chalcopyrite cadmium silicon diarsenide by PBEsol+D3(BJ) → hole mass (harmonic mean over directions) 0.103 m_e
BaSrZrTiO6 (space group Pmm2), +1.5% uniaxial strain along [001] by GW (G0W0@PBEsol) → computed smallest direct gap 4.212 eV
D022 niobium trialuminide, +1.5% shear strain between [110] and [001] by DFT (PBEsol) → density of states within about 0.2 eV of the Fermi level 0.133 states/eV per atom, energy relative to the unstrained cell 1.201 meV/atom, shear stress 1.641 GPa
W2MoReSe8 (space group P3m1) by PBE+D3(BJ) → magnetic moment 0.02 μB/atom
MnP-type iron monoarsenide (space group Pnma), -0.75% biaxial strain in the (100) plane by DFT (PBEsol) → largest spin moment on one atom 0.890 μB, energy relative to the unstrained cell 1.329 meV/atom, mean in-plane stress, positive in tension -2.159 GPa [measured: unstrained FeAs (orthorhombic MnP-type, Pnma): ordered moment = 0.5 μB (powder, for Fe, 12 K, neutron diffraction)]
potassium hexabromostannate(IV) (K2SnBr6) (space group Fm-3m), at 2 GPa by HSE06@PBE → computed smallest direct gap 1.737 eV
CdCo3O4 (space group Pm-3m) by DFT (PBEsol) (remark: not the ground state) → lowest optical phonon at the zone centre (negative if imaginary) -130.6 cm⁻¹
ordered W0.75Mo0.25O3 (space group P4), -2.4% biaxial strain in the (100) plane by DFT (PBEsol) → lattice constant c 7.694 Å, density 6.708 g/cm³, mean distance to the nearest neighbour 1.828 Å, shortest distance from W to its first shell of neighbours 1.759 Å, longest distance from W to its first shell of neighbours 1.909 Å, strain normal to the (100) plane 0.763 %
TiVO4 (space group P21/c), -0.8% uniaxial strain along [100] by DFT (PBE) → magnetic moment 0.17 μB/atom
ordered In0.5Ga0.5Sb (space group Ima2) by DFT-LDA → volume 30.7 Å³/atom
Mn4Zn3Pd (space group Im-3m) by DFT-LDA → lattice constant a 5.873 Å, density 8.563 g/cm³, mean distance to the nearest neighbour 2.543 Å
CdZnSSe (space group P3m1) by DFT (PBE) → volume 24.8 Å³/atom
Na7LiB4O10 (space group P1), +1% biaxial strain in the (001) plane by HSE06@PBE → computed band gap 5.33 eV
elpasolite Cs2KInF6, +4.5% shear strain between [110] and [001] by DFT-LDA → computed band gap 5.69 eV
MgCuP (space group Pnma) by DFT (PBEsol) → longest distance from P to its first shell of neighbours 2.743 Å
ordered CGe0.5Si2.5 (space group Cm) by DFT (PBEsol) → volume 15.1 Å³/atom
alpha-elemental tin by GFN1-xTB (tight binding) → volume 34.4 Å³/atom [measured: volume = 34.19 Å³/atom (diffraction)]
ordered Hf0.75Zr0.25O2 (space group P1) by DFT (PBE) → bulk modulus 200 GPa
CaLi9Co2 (space group P6/mmm) by DFT (PBEsol) → density of states within about 0.4 eV of the Fermi level 0.741 states/eV per atom, spin polarisation near the Fermi level -37.61 %, largest spin moment on one atom 1.322 μB
rhombohedral perovskite BiAlO3 by DFT (PBE) → computed band gap 2.66 eV
ScLuO3 (space group P3m1), +0.8% biaxial strain in the (0001) plane by SevenNet-l3i5+D3(BJ) (machine-learned potential) → energy relative to the unstrained cell 1.384 meV/atom, mean in-plane stress, positive in tension 2.341 GPa
wurtzite CdSe (space group P63mc) by PET-OMat-S (machine-learned potential) → shear modulus (Hill average) 15.83 GPa, Young's modulus (Hill average) 42.53 GPa, elastic constant C11 67.69 GPa, elastic constant C12 37.59 GPa, elastic constant C13 30.33 GPa, elastic constant C33 74.56 GPa [measured: shear modulus = 15.3 GPa, Young's modulus = 42 GPa, C11 = 74 GPa (single crystal, 298 K), C12 = 45.2 GPa (single crystal, 298 K), C13 = 38.9 GPa, C33 = 83.6 GPa (hexagonal)]
GaB5N3P3 (space group Amm2) by PBE+D3(BJ) → density of states within about 0.4 eV of the Fermi level 0.021 states/eV per atom
SnGeC14 (space group P-42m) by PET-OMat-S (machine-learned potential) → volume 7.6 Å³/atom